{"formula": "Ba2MgIn3", "sg": "Cm", "case": "at 1.5 GPa", "xc": "DFT (r2SCAN)", "lattice parameter a [Å]": 12.10, "b lattice parameter [Å]": 5.174, "length of lattice vector c [Å]": 8.529, "calculated density [g cm⁻³]": 5.627, "⟨d_NN⟩ [Å]": 3.170, "minimum distance from Ba to its nearest neighbors [Å]": 3.529}
{"formula": "AlGaIn2S4", "sg": "I-42m, No. 121", "xc": "DFT (r2SCAN)", "ΔE_f [eV per atom]": -0.81}
{"formula": "YCdNS", "sg": "R-3m", "case": "on the lattice of YZnNS", "xc": "HSE06+D3(BJ)", "theoretical direct band gap [eV]": 1.284}
{"formula": "Al5As2P3", "sg": "Imm2, No. 44", "case": "at 2 GPa", "xc": "hybrid DFT (HSE06)", "theoretical direct band gap [eV]": 2.129}
{"formula": "AuAgCl6", "sg": "P312", "case": "+2.25% shear strain between [0001] and [1-100]", "xc": "DFT (r2SCAN)", "theoretical direct band gap [eV]": 0.351}
{"formula": "Cs2H6IrRb", "sg": "Fm-3m, No. 225", "xc": "PET-OMAD-S+D3(BJ) (machine-learned potential)", "bulk elastic modulus [GPa]": 28}
{"formula": "Br2Cl4Cs2InNa", "sg": "I4/mmm, No. 139", "xc": "DFT (LDA)", "ΔE_f [eV per atom]": -1.85}
{"formula": "GeO8Ti3", "sg": "Pmmm, No. 47", "xc": "hybrid DFT (HSE06)", "theoretical E_g [eV]": 3.04}
{"formula": "GeRu3Si2Ti3", "sg": "P-62m, No. 189", "xc": "DFT (r2SCAN)", "calculated density [g cm⁻³]": 7.311, "⟨d_NN⟩ [Å]": 2.505, "lattice parameter a [Å]": 6.427, "length of lattice vector c [Å]": 3.654, "average distance from the Ru site to its 12 nearest neighbors [Å]": 2.749}
{"formula": "Nb5VIn2", "sg": "I4/mmm", "xc": "hybrid DFT (HSE06)", "ΔE_f [eV per atom]": -0.08}
{"formula": "CsH2I4K", "sg": "I422, No. 97", "case": "at 1 GPa", "xc": "hybrid DFT (HSE06)", "lattice parameter a [Å]": 8.105, "length of lattice vector c [Å]": 8.957, "calculated density [g cm⁻³]": 3.847, "⟨d_NN⟩ [Å]": 2.365, "minimum distance from H to its nearest neighbors [Å]": 1.899, "maximum distance from H to its first-shell neighbors [Å]": 1.899}
{"formula": "MnFe2Si", "sg": "Fm-3m", "case": "-0.8% biaxial strain in the (110) plane", "xc": "DFT (r2SCAN)", "atomic volume [Å3/atom]": 10.6, "observed": "unstrained MnFe2Si (Fm-3m): volume 10.92 Å³/atom (diffraction)"}
{"formula": "C4Hf3Mo", "sg": "Cmmm, No. 65", "xc": "hybrid DFT (HSE06)", "theoretical E_g [eV]": 0.00}
{"formula": "MoO6RbSe", "sg": "P312, No. 149", "case": "+3% uniaxial strain along [11-20], other dimensions held", "xc": "WC", "density of states within about 0.2 eV of the Fermi energy [states/eV per atom]": 0.198}
{"formula": "B2NP", "sg": "P-4m2, No. 115", "case": "+2.4% biaxial strain in the (110) plane", "xc": "DFT (r2SCAN)", "strain energy per atom [meV atom⁻¹]": 16.39, "average in-plane normal stress (+ tensile, − compressive) [GPa]": 12.55}
{"formula": "Al2Mn3Nb", "sg": "P4/mmm, No. 123", "case": "on the lattice of HfAl2Mn3", "xc": "LDA (VWN)", "remark": "doubtful: the result may owe much to the strain of another method's geometry", "magnetic moment [μB per atom]": 0.74}